## Hf2Se3Te [Cm], at 8 GPa
rev-vdW-DF2 results
DOS near EF (about ±0.2 eV): 0.173 states/eV per atom

## ZrSiO4 [I41/amd]
LC-ωPBE results
calculated band gap: 12.26 eV
expt.: band gap = 6.5 eV (body-centred tetragonal, approximate experimental value)

## GaAl2N3 [P63mc], +1% biaxial strain in the (0001) plane, other dimensions held
r²SCAN results
calculated band gap: 3.64 eV
expt.: GaAl2N3 (alloy, P63mc): band gap = 4.87 eV (film, optical transmittance and reflectance)

## AgCaYF₆ [P3, #143]
GGA-PBEsol results
calculated band gap: 3.41 eV